tetragonal Bi2MnSr [No. 129] by HSE06 -> maximum atom-resolved spin moment 4.299 μB [expt.: Bi2MnSr (I4/mmm): ordered moment = 3.75 μB (single crystal, for Mn, 10 K, single-crystal neutron diffraction)]
Nb3AlN4 [Pm-3m] by MACE-MPA-0 (machine-learned potential) -> E_f -0.79 eV per atom
AgH2AlCO5 [Imma] by HSE06@PBE -> calculated lowest direct bandgap 4.667 eV
orthorhombic La3Ni4Si4 [No. 71], -1% equibiaxial strain in (001) by PET-MAD-S 1.6 (machine-learned potential) -> energy relative to the unstrained structure 1.590 meV per atom, direction-averaged in-plane stress σip (positive for tension) -1.385 GPa
rhombohedral AuCl6LiRe [No. 146] by r²SCAN -> magnetization M 0.33 Bohr magnetons per atom
trigonal CrN3TiZr [No. 156] by MACE-MPA-0 (machine-learned potential) (remark: not the ground state) -> bulk modulus B 242 GPa
HfTiN2 [P4/mmm], on the lattice of HfZrN2 by LDA -> θD from the mean sound velocity 574.6 K
Y8CrIn3 [P63mc] by PBE -> maximum atom-resolved spin moment 3.140 μB
B1 silicon carbide by non-SCC DFTB (tight binding) -> cell volume per atom 11.4 Å3/atom [expt.: SiC (R3m): volume = 10.33 Å³/atom (diffraction)]
Fe [Fm-3m] by MACE-MPA-0 (machine-learned potential) -> polycrystalline longitudinal sound velocity 4.277 km/s, vt (polycrystal) 2.898 km/s, θD from the mean sound velocity 432.7 K [expt.: Fe (Im-3m): longitudinal speed of sound = 5.85 km/s (plate (bulk) velocity), transverse speed of sound = 3224 m/s (293 K); Fe (α, Im-3m): Debye temperature = 470 K]
cubic zirconium monosilicide [No. 225] by SevenNet-l3i5 (machine-learned potential) -> E_f -0.70 eV per atom [expt.: ZrSi (phase not stated): formation enthalpy = -35.4 kcal/mol, or -0.768 eV/atom (298 K)]
anatase TiO2 [I41/amd], +2% biaxial strain in the (001) plane by PBE -> calculated band gap 1.89 eV [expt.: unstrained TiO2 (anatase, I41/amd): band gap = 3.2 eV]
trigonal MnO6Zn5 [No. 156] by rigid-ion Morse (force field) (remark: without LO-TO splitting) -> highest Γ-point phonon frequency 658 cm⁻¹
orthorhombic BiIO2Sr [No. 63], -1% uniaxial deformation along [100] by PBEsol -> cell volume per atom 22.4 Å3/atom [expt.: unstrained BiIO2Sr (Cmcm): volume = 22.80 Å³/atom (diffraction)]
TaCoNiSi2 [I-4m2] by LDA -> electronic density of states near the Fermi level (within about 0.2 eV) 0.649 states/eV per atom
wurtzite GaAs [P63mc] by RPBE -> c44 30.07 GPa, Hill-averaged Poisson ratio 0.223, empirically estimated Vickers hardness 5.554 GPa, polycrystalline longitudinal sound velocity 4.603 km/s, vt (polycrystal) 2.749 km/s, θD from the mean sound velocity 311.1 K [expt.: GaAs (F-43m): Poisson's ratio = 0.24, Knoop hardness = 750 kgf/mm², or 7.35 GPa (50 g load), longitudinal speed of sound = 5.12 km/s, transverse speed of sound = 3.35 km/s (single crystal, 300 K, piezoelectrically active shear mode); GaAs (cubic, F-43m): Debye temperature = 344 K]
NaZnP [P4/nmm], -1.5% uniaxial strain along [001] by LDA -> calculated lowest direct bandgap 0.682 eV
B2NSb [P-6m2] by r2SCAN+rVV10 -> cell volume per atom 15.7 Å3/atom
LiMnO2 [Pmmn], +1% biaxial strain in the (010) plane by PBEsol -> cell volume per atom 9.1 Å3/atom [expt.: unstrained LiMnO2 (Pmmn): volume = 9.23 Å³/atom (diffraction)]
cubic Ge5N8Si [No. 216], +3% uniaxial deformation along [111] by HSE06@PBE -> calculated band gap 2.92 eV
CoP [P-6m2] by PBEsol -> cell volume per atom 11.7 Å3/atom [expt.: CoP (Pnma): volume = 11.66 Å³/atom (diffraction)]
monoclinic AlLaO7Si2 [No. 5] by MACE-MPA-0+D3(BJ) (machine-learned potential) -> frequency of the lowest Γ-point optical mode (negative values denote imaginary frequencies) 93.18 cm⁻¹
In2GaAs3 [I-4m2] by rSCAN -> calculated lowest direct bandgap 0.179 eV
orthorhombic Al2CuIr [No. 67], +2.4% equibiaxial strain in (010) by PET-OMAD-S (machine-learned potential) -> energy relative to the unstrained structure 15.87 meV per atom, direction-averaged in-plane stress σip (positive for tension) 7.763 GPa
trigonal palladium ditelluride [No. 164], +2% equibiaxial strain in (0001) by LDA -> calculated band gap 0.00 eV [expt.: unstrained PdTe2 (C6, P-3m1): band gap = 0 eV (a metal, no gap)]
orthorhombic B5Co2Ir9Zn6 [No. 25] by PBE -> magnetization M 0.02 Bohr magnetons per atom
monoclinic yttrium niobate [No. 4], +1.5% uniaxial deformation along [001] by MACE-MPA-0 (machine-learned potential) -> cell volume per atom 12.6 Å3/atom [expt.: unstrained YNbO4 (C2/c): volume = 12.36 Å³/atom (diffraction)]
orthorhombic indium bismuthide [No. 59], -2% equibiaxial strain in (001) by PET-OMAD-S (machine-learned potential) (remark: without LO-TO splitting) -> highest Γ-point phonon frequency 136 cm⁻¹
monoclinic BaK2O4Sn [No. 12], +2.4% equibiaxial strain in (100) by SevenNet-l3i5+D3(BJ) (machine-learned potential) -> energy relative to the unstrained structure 9.003 meV per atom, direction-averaged in-plane stress σip (positive for tension) 3.353 GPa
hexagonal C2V [No. 191], at the lattice parameters of VB2 by PBE (remark: doubtful) -> Fermi velocity averaged over the Fermi surface 5.219 10⁵ m/s
orthorhombic Co3PtSi8 [No. 65], at 4 GPa by PBE -> a-axis lattice constant 7.635 Å, cell parameter along the b axis 11.01 Å, c 3.796 Å, theoretical density 6.208 g/cc, mean nearest-neighbour (NN) spacing 2.307 Å
monoclinic AlIn3N4 [No. 8], -2.25% (010) biaxial strain, out-of-plane dimension fixed by GFN1-xTB (tight binding) -> energy relative to the unstrained structure 9.784 meV per atom, direction-averaged in-plane stress σip (positive for tension) -4.554 GPa